{"formula": "Na1 O4 Si1 Y1", "sg": "Pnma, No. 62", "xc": "r2SCAN", "ΔE_f [eV/atom]": -3.22}
{"formula": "Be1 Cu2 Te4 Ti1", "sg": "P4̄2m, No. 111", "xc": "HSEsol", "calculated band gap [eV]": 1.66}
{"formula": "Ge1 Si1 Zr6", "sg": "P4̄, No. 81", "xc": "r2SCAN", "calculated density [g/cc]": 6.42, "energy above the lowest-energy combination of other phases [meV per atom]": 35, "atomisation energy per atom [eV/atom]": 5.91, "total DOS at the Fermi energy [per eV per atom]": 1.05}
{"formula": "As4 Fe1 Ni1 O8", "sg": "P4̄b2, No. 117", "case": "neutral Vac_Ni, Ni-rich", "xc": "r2SCAN+U", "energy of formation [eV]": 1.49}
{"formula": "Ge2 Mg1 Te5 Zn1", "sg": "P3m1, No. 156", "xc": "r2SCAN+rVV10", "calculated band gap [eV]": 0.00}
{"formula": "(001)-oriented Fe16 Ge1 Rb4 Te19 surface", "sg": "C2, No. 5", "case": "slab: large", "xc": "RPBE", "E_ads of COOH (RPBE) [eV]": -0.53, "E_ads of HCOO (RPBE) [eV]": -1.13, "difference in adsorption energies ΔΔE_ads(COOH − HCOO) at the RPBE level [eV]": 0.59}
{"formula": "CH₂BPS", "sg": "P3m1, No. 156", "xc": "r2SCAN+rVV10", "magnetization M [Bohr magnetons per atom]": 0.00}
{"formula": "Rb2Sn2O3", "sg": "I213", "xc": "HSE06", "calculated direct gap E_g^dir [eV]": 2.07, "calculated electronic band gap E_g with SOC included [eV]": 1.94}
{"formula": "In1 Te1", "sg": "P2/m, No. 10", "xc": "r2SCAN+rVV10", "atomic volume [Å3/atom]": 36.4, "experimental value": "In1 Te1 (Fm-3m): volume = 29.22 Å³/atom (diffraction)"}
{"formula": "ZrNi5", "sg": "P63mc", "xc": "r2SCAN", "incompressibility [GPa]": 196}
{"formula": "Ge6 Sb1 Sc2 Te12 Y1", "sg": "C2/m, No. 12", "xc": "DD-RSH-CAM with spin-orbit coupling", "calculated band gap [eV]": 0.98}
{"formula": "Ti3VO4", "sg": "Pm-3n", "xc": "r2SCAN", "calculated density [g/cc]": 4.96, "energy above the lowest-energy combination of other phases [meV per atom]": 125, "atomisation energy per atom [eV/atom]": 6.32, "total DOS at the Fermi energy [per eV per atom]": 0.50}
{"formula": "CaCu3O4", "sg": "Pm-3n", "xc": "HSE06", "ΔE_f [eV/atom]": -1.27}
{"formula": "(213̄0)-oriented Al1 Ni2 Si1 surface", "sg": "P6₃/mmc, No. 194", "case": "no spin", "xc": "r2SCAN", "electron work function [eV]": 4.96}
{"formula": "Bi30 Cr1 Gd1 S8 Se40", "sg": "P1, No. 1", "xc": "r2SCAN+rVV10", "incompressibility [GPa]": 30}
{"formula": "Ba2 Cu2 S5 Th1", "sg": "C2/m, No. 12", "xc": "HSE06", "calculated band gap [eV]": 1.74, "experimental value": "band gap = 1.86 eV (single crystal, single-crystal optical measurement)"}
{"formula": "N4 Nb3 Zr1", "sg": "Pm3̄m, No. 221", "xc": "r2SCAN", "magnetization M [Bohr magnetons per atom]": 0.00}
{"formula": "Ba12 Pd1 S28 Zn11 Zr2", "sg": "P1, No. 1", "xc": "HSEsol", "atomic volume [Å3/atom]": 23.9}
{"formula": "Cl2 F14 W3", "sg": "P1̄, No. 2", "xc": "r2SCAN+rVV10", "calculated direct gap E_g^dir [eV]": 0.72}
{"formula": "Au4 In3 Sb3", "sg": "P3m1, No. 156", "xc": "r2SCAN", "calculated density [g/cc]": 10.27, "energy above the lowest-energy combination of other phases [meV per atom]": 66, "atomisation energy per atom [eV/atom]": 2.98, "total DOS at the Fermi energy [per eV per atom]": 0.33}
{"formula": "(411)-oriented Ge3 Mo1 Zr4 surface", "sg": "I4/mcm, No. 140", "xc": "LDA", "electron work function [eV]": 4.01}
{"formula": "Mg1 O4 Si1 Zn1", "sg": "P4₁22, No. 91", "case": "Auᵢ", "xc": "a hydrogen-like model (on r2SCAN's band mass)", "remark": "a hydrogen-like estimate", "donor ionization energy ΔE_D from the conduction band edge [eV]": 0.07}
{"formula": "α-GaO(OH)", "sg": "Pnma, No. 62", "xc": "r2SCAN", "magnetization M [Bohr magnetons per atom]": 0.00}
{"formula": "(32̄1̄1)-oriented Al1 H3 N1 O7 P1 S1 surface", "sg": "P3, No. 143", "xc": "r2SCAN+rVV10", "specific surface energy [J m-2]": 0.87}